Simulation summary

r²SCAN-L predicts that TiFePd2 [I4/mmm] has a magnetic moment per atom of 0.6 μB/atom.
optB88-vdW predicts that CSn [P6$_{3}$mc, no. 186] (-0.8% [11$\bar{2}$0] uniaxial strain) has a harmonic average of the effective mass of holes over crystal directions of 0.263 m0, an elastic strain energy of 0.753 meV atom⁻¹ and a uniaxial stress σ (positive in tension) of -1.818 GPa.
PBEsol gives CoNaP$_{2}$V [I$\bar{4}$m2, no. 119] a magnetic moment per atom of 0.2 μB/atom.
SevenNet-l3i5 (machine-learned potential) gives AlB2-type CrB2 [P6/mmm] (-0.5% uniaxial strain along [0001]) a cell volume per atom of 8 Å^3/atom. As measured, unstrained CrB2 (P6/mmm) has a volume of 7.82 Å³/atom (diffraction).
r²SCAN-L gives Co$_{6}$NiPd [Pmm2, no. 25] a magnetic moment per atom of 1.4 μB/atom.
HSE06 gives ScTa4Fe5 [P4/mmm] (remark: doubtful: it includes the strain energy of another functional's geometry) a formation energy of 0.2 eV/atom.
r2SCAN predicts that Ba$_{2}$CdPb$_{7}$ [P$\bar{4}$m2, no. 115] has a formation energy of -0.4 eV/atom.
N12 predicts that Nd$_2$CuO$_4$ [No. 139] has a DOS near E$_{F}$ (about ±0.2 eV) of 1.283 states/eV per atom, a spin polarisation in the vicinity of the Fermi level of 93.57 % and a largest local spin magnetic moment μ$_{spin}$ of 2.828 μ_B. Measurements on it find an ordered moment of 1.3 μB (for Nd, 0.4 K, neutron diffraction).
r2SCAN predicts that Co$_{7}$Mn$_{6}$ [R$\bar{3}$m, no. 166] has a DOS near E$_{F}$ (about ±0.4 eV) of 0.720 states/eV per atom, a spin polarisation in the vicinity of the Fermi level of -18.99 % and a largest local spin magnetic moment μ$_{spin}$ of 3.685 μ_B.
HSE06 gives KRbU2O6 [Fm-3m] (+3% uniaxial strain along [111]) a largest local spin magnetic moment μ$_{spin}$ of 0.878 μ_B.
PBE0 gives ordered Mg$_{0.5}$Zn$_{0.5}$GaAlO$_{4}$ [Imm2, no. 44] ((001) plane strained biaxially by -1.5%, remaining dimensions unchanged) a theoretical band gap E$_{g}$ of 6.4 eV.
mBJ predicts that CaCl$_{8}$MgSr$_{2}$ [Cmmm, no. 65] (biaxially strained by +2% in the (100) plane) has a theoretical band gap E$_{g}$ of 6.6 eV.